Pt5GaP (P4/mmm): calculated and measured properties

Lattice constant c: calculated: PBEsol 6.848 Å; PBE 6.941 Å; r2SCAN 6.888 Å | expt.: 6.651 Å (tetragonal)
Lattice constant a: calculated: PBE 3.945 Å; r2SCAN 3.913 Å; PBEsol 3.899 Å | expt.: 3.897 Å (tetragonal); 3.9 Å (tetragonal 1-5-1 layered structure, 300 K, synchrotron powder XRD)